[r2SCAN] MnBaAsF [P4/nmm]: magnetic moment per atom = 0.00 μB/atom
[r2SCAN] double perovskite ReMgBa2O6: magnetic moment per atom = 0.10 μB/atom [observed: saturation moment per atom = 0.0307 μB (2 K, magnetometry at 7 T along the easy [110] axis)]
[r2SCAN+rVV10] TlReOCl4 [C2/m]: magnetic moment per atom = 0.00 μB/atom
[r2SCAN+U] Fe2B2O5 [P-1]: magnetic moment per atom = 0.00 μB/atom
[r2SCAN+rVV10] CrInSe3 [Cmc21]: magnetic moment per atom = 0.00 μB/atom
[r2SCAN] GeV4Se8 [I-4m2]: magnetic moment per atom = 0.59 μB/atom
[r2SCAN+U] MnNa2P2O7 [P-1]: magnetic moment per atom = 0.00 μB/atom
[r2SCAN] EuFe4P12 [Im-3]: magnetic moment per atom = 0.31 μB/atom
[r2SCAN+U+rVV10] Mn3NaCl8 [C2/m]: magnetic moment per atom = 1.17 μB/atom
[r2SCAN+rVV10] VTeS [R-3m]: magnetic moment per atom = 0.00 μB/atom
[r2SCAN+U+rVV10] Co2Tl3F7 [C2]: magnetic moment per atom = 0.00 μB/atom
[r2SCAN] Ba2YCu3O7 [Pmmm]: magnetic moment per atom = 0.00 μB/atom
[r2SCAN] Ti8S3 [C2/m]: magnetic moment per atom = 0.01 μB/atom
[r2SCAN] Gd2BiO2 [I4/mmm]: magnetic moment per atom = 0.00 μB/atom
[r2SCAN] Fe2SrOSe2 [Pmmn]: magnetic moment per atom = 0.00 μB/atom
[r2SCAN] Ba2YbReO6 [Fm-3m]: magnetic moment per atom = 0.00 μB/atom
[r2SCAN+U] BaCoO2 [P3121]: magnetic moment per atom = 0.00 μB/atom
[r2SCAN] Co12Sc2P7 [P-6]: magnetic moment per atom = 0.29 μB/atom
[r2SCAN] CrCe2N3 [Immm]: magnetic moment per atom = 0.00 μB/atom
[r2SCAN+rVV10] AlAgBa2 [R3m]: magnetic moment per atom = 0.05 μB/atom
[r2SCAN+rVV10] C10H16Cl4CuN2 [P1]: magnetic moment per atom = 0.03 μB/atom
[r2SCAN] SnPt2Gd [P63/mmc]: magnetic moment per atom = 1.80 μB/atom
[r2SCAN] Sr4Fe3RuO12 [P4/mmm]: magnetic moment per atom = 0.50 μB/atom
[r2SCAN] La2Ti3VO10 [I-4m2]: magnetic moment per atom = 0.00 μB/atom
[r2SCAN+rVV10] TcKBr5 [P-1]: magnetic moment per atom = 0.00 μB/atom
[r2SCAN] Ti2Sr2O5 [P4/mmm]: magnetic moment per atom = 0.00 μB/atom
[r2SCAN] L10 NiFe: magnetic moment per atom = 1.76 μB/atom [observed: Fe0.5Ni0.5 (alloy, Fm-3m): saturation moment per atom = 1.56 μB (single crystal, 300 K, disordered, volume magnetization)]
[r2SCAN+rVV10] CrSb3S8 [R-3m]: magnetic moment per atom = 0.16 μB/atom
[r2SCAN] RhSc6Te2 [P-62m]: magnetic moment per atom = 0.11 μB/atom
[r2SCAN] CuP2O6 [C2/c]: magnetic moment per atom = 0.00 μB/atom
[r2SCAN] MoMg3N3 [Cmcm]: magnetic moment per atom = 0.00 μB/atom
[r2SCAN] Nb4FeS8 [P63/mmc]: magnetic moment per atom = 0.00 μB/atom